C4H2N10O7 (space group Pc), at 3 GPa
functional: rVV10
a: 7.584 Å
b: 7.876 Å
length of lattice vector c: 8.410 Å
mass density: 2.268 g/cm^3
average nearest-neighbor distance: 1.247 Å
minimum distance from C to its nearest neighbors: 1.306 Å
measured: C4H2N10O7 (Pc): a = 7.8 Å (single crystal, 173 K, single-crystal XRD, on the paper's own axes)

CaGeN4SiZn (space group I-4, no. 82)
functional: HSE06 hybrid DFT
a: 4.863 Å
length of lattice vector c: 8.042 Å
mass density: 4.579 g/cm^3
average nearest-neighbor distance: 1.886 Å
minimum distance from Zn to its nearest neighbors: 2.157 Å
longest Zn–neighbour distance in the first coordination sphere: 2.157 Å

AlCuTi4 (space group P4/mmm, no. 123), +1.5% biaxial strain in the (110) plane
functional: r2SCAN meta-GGA
a: 2.918 Å
length of lattice vector c: 11.40 Å
mass density: 4.828 g/cm^3
average nearest-neighbor distance: 2.756 Å
minimum distance from Al to its nearest neighbors: 2.837 Å
longest Al–neighbour distance in the first coordination sphere: 2.918 Å

BiLa3Se2 (space group P-3m1, no. 164), at 0.5 GPa
functional: r2SCAN meta-GGA
a: 4.446 Å
length of lattice vector c: 10.81 Å
mass density: 7.032 g/cm^3
average nearest-neighbor distance: 3.110 Å
minimum distance from Bi to its nearest neighbors: 3.248 Å
longest Bi–neighbour distance in the first coordination sphere: 3.248 Å

AgCl3K (space group R-3c, no. 167), +0.8% biaxial strain in the (0001) plane
functional: r2SCAN meta-GGA
a: 7.217 Å
length of lattice vector c: 17.10 Å
mass density: 3.272 g/cm^3
average nearest-neighbor distance: 2.693 Å
minimum distance from Ag to its nearest neighbors: 2.545 Å
longest Ag–neighbour distance in the first coordination sphere: 2.545 Å

PbSi5 (space group Fmm2, no. 42)
functional: r2SCAN meta-GGA
a: 3.978 Å
b: 9.623 Å
length of lattice vector c: 30.25 Å
mass density: 3.989 g/cm^3
average nearest-neighbor distance: 2.407 Å
minimum distance from Si to its nearest neighbors: 2.355 Å

AlCuGaNi (space group F-43m, no. 216)
functional: r2SCAN meta-GGA
a: 5.820 Å
mass density: 7.378 g/cm^3
average nearest-neighbor distance: 2.520 Å

Co3FeTi12 (space group C2/m, no. 12)
functional: r2SCAN meta-GGA
a: 10.17 Å
b: 8.833 Å
length of lattice vector c: 5.348 Å
mass density: 5.653 g/cm^3
average nearest-neighbor distance: 2.535 Å
lattice parameter β (conventional cell): 99.40 degrees

BiCu2O2Se2Y (space group Cmm2, no. 35), at 15 GPa
functional: r2SCAN meta-GGA
a: 5.359 Å
b: 16.04 Å
length of lattice vector c: 8.272 Å
mass density: 8.619 g/cm^3
average nearest-neighbor distance: 2.321 Å
minimum distance from Y to its nearest neighbors: 2.223 Å

BaNiP2V (space group I-4m2, no. 119), -1% biaxial strain in the (001) plane
functional: DFT (PBEsol)
a: 3.823 Å
length of lattice vector c: 12.64 Å
mass density: 5.554 g/cm^3
average nearest-neighbor distance: 2.493 Å
minimum distance from Ba to its nearest neighbors: 3.303 Å
longest Ba–neighbour distance in the first coordination sphere: 3.823 Å

SiF4 (space group C2/c)
functional: HSE06+D3
remark: doubtful: two programs disagree under rev-vdW-DF2
a: 9.002 Å
b: 4.433 Å
length of lattice vector c: 8.509 Å

Ru5Pt2Si2Ge2 (space group P3m1), at 5 GPa
functional: r2SCAN meta-GGA
a: 4.051 Å
length of lattice vector c: 11.24 Å
mass density: 11.40 g/cm^3
average nearest-neighbor distance: 2.465 Å
minimum distance from Pt to its nearest neighbors: 2.532 Å
longest Pt–neighbour distance in the first coordination sphere: 3.164 Å